Mg12Cd5SnSe6S12 [Cm] | HSEsol | computed electronic band gap 1.85 eV
FeSn3 [Cmce] | r2SCAN | V/N 22.8 Å^3/atom
monoclinic C3 Hf1 Ta2 [C2/m, monoclinic] | r2SCAN | shear modulus 225 GPa | Young's modulus E 544 GPa
hexagonal Bi3 Sc5 [P6_3/mcm, hexagonal] | r²SCAN+rVV10 | formation energy -0.71 eV/atom
orthorhombic Ca1 Cl1 N1 Sr1 [Imma, orthorhombic] | r²SCAN+rVV10 | total magnetic moment per atom 0.00 Bohr magnetons per atom
orthorhombic Nb2 Se8 Ta1 W1 [Imm2, orthorhombic] | vdW-DF-cx | total magnetic moment per atom 0.00 Bohr magnetons per atom
CaSc2Hf2N5 [C2/m] | r2SCAN | formation energy -2.01 eV/atom
trigonal As14 Ba14 Hg7 K1 Na13 Ra7 S14 [P3, trigonal] | r2SCAN | formation energy -1.36 eV/atom
monoclinic Cs1 In1 S2 [C2/c, monoclinic], Zn substituting for In (Zn(In)) | r²SCAN, against HSE06's band edges | donor energy level below the bottom of the conduction band 2.05 eV | E_A − E_V 1.23 eV | trap depth of the deepest defect level, relative to the nearest band edge 1.23 eV | acceptor-related emission peak energy 1.21 eV | classical capture barrier 0.33 eV
Cu2BeSiTe4 [I-4] | r²SCAN+rVV10 | formation energy -0.19 eV/atom
monoclinic Ba1 Li2 Mg1 Te3 [C2/m, monoclinic] | r2SCAN | crystal density 3.99 g/cm³ | decomposition energy (negative if stable) 43 meV/atom | energy of cohesion 3.34 eV/atom
tetragonal F1 O3 Sc1 Sr2 [P4/nmm, tetragonal] | an estimate of Ce³⁺'s light (r²SCAN+U ΔSCF and a learned potential's force constants, scaled to measurement) | estimated E_em (Ce³⁺, 5d→4f) 2.83 eV
tetragonal triiron silicide [I4/mmm, tetragonal] | r2SCAN | formation energy -0.20 eV/atom; vs experiment: Fe3Si (Fm-3m): formation enthalpy -94.13 kJ/mol
monoclinic Ac1 As1 S1 [C2/m, monoclinic] | r2SCAN | crystal density 6.93 g/cm³ | decomposition energy (negative if stable) -86 meV/atom | energy of cohesion 5.02 eV/atom
cubic Ag4 Cs1 I5 [P2_13, cubic] | r²SCAN+rVV10 | shear modulus 5 GPa | Young's modulus E 14 GPa
Pb4Ir3WO14 [R-3m] | r2SCAN | bulk modulus B_0 163 GPa
TiBeSi [P63/mmc] | r2SCAN | formation energy -0.55 eV/atom
orthorhombic Ba3 Ni1 O4 [Cmcm, orthorhombic], (010)-oriented surface, slab: large | RPBE | E_ads(H) from RPBE -0.70 eV
trigonal C1 In2 Zr2 [P-3m1, trigonal] | r2SCAN | total magnetic moment per atom 0.00 Bohr magnetons per atom
hexagonal As1 Ni8 Sn4 Te7 [P6_3mc, hexagonal] | r2SCAN | V/N 21.0 Å^3/atom
triclinic Al1 K1 La4 O20 Ta4 Ti1 [P-1, triclinic] | r2SCAN | shear modulus 29 GPa | Young's modulus E 70 GPa
monoclinic Au1 B1 O3 [P2_1/m, monoclinic] | r²SCAN+rVV10 | total magnetic moment per atom 0.00 Bohr magnetons per atom
cubic Bi5 La3 O12 [I-43m, cubic], (310)-oriented surface | r2SCAN | γ_surf 0.80 J/m2
tetragonal Hg3 S2 Se4 Zn3 [P-42_1m, tetragonal] | r²SCAN+rVV10 | crystal density 6.77 g/cm³ | decomposition energy (negative if stable) 45 meV/atom | energy of cohesion 2.56 eV/atom